According to r2SCAN+rVV10, CuLi₂As (F-43m, No. 216) has a total magnetic moment per atom of 0.00 μ_B/atom.
According to r2SCAN+D4, Lu₂C (P4₂/mnm, No. 136) has an average volume per atom of 19.6 Å³ per atom.
According to r2SCAN, RuP₂O₆ (C2/c, No. 15) has a mass density of 3.97 g/cm3, an energy above the lowest-energy combination of other phases of 103 meV per atom and a cohesive energy E_c of 5.18 eV atom⁻¹.
According to r2SCAN, the (0 2 1) surface plane of Ga₂PtZr (Cmcm, No. 63) has a γ_surf of 1.53 J m⁻².
At the r2SCAN+rVV10 level, ScAg₆LuSb₄S₁₂ (R3, No. 146) shows a total magnetic moment per atom of 0.00 μ_B/atom.
At the r2SCAN+rVV10 level, NH₄C₄H₄(CH₂O₂N) (P-1, No. 2) shows a formation enthalpy of -0.46 eV atom⁻¹.
At the r2SCAN level, GaIr₂ (C2/m, No. 12) shows a total magnetic moment per atom of 0.00 μ_B/atom.
According to r2SCAN, AlNbLi₂K₂As₄ (C222, No. 21) has an average volume per atom of 24.2 Å³ per atom.
At the r2SCAN+U+rVV10 level, the (0001) surface plane of alpha-diiron trioxide shows a γ_surf of 1.64 J m⁻². Experiment gives Fe2O3 (R-3c) a mean surface energy of 1.35 J/m² (300 K).
At the r2SCAN+rVV10 level, the (2 0 3) surface plane of PdCs₈I₆ (P4/mmm, No. 123) (remark: may be polar) shows a γ_surf of 0.23 J m⁻².
At the r2SCAN level, ordered Ba₀.₅Sr₀.₅H₂ (P4/mmm, No. 123) shows a bulk modulus K of 32 GPa.
According to r2SCAN, FeSi (Pm-3m) has a G of 138 GPa and a Young's modulus (Y) of 355 GPa. In experiments on FeSi (P213), the shear modulus is 116.5 GPa (ultrasonic interferometry with synchrotron X-rays) and the Young's modulus is 310 GPa.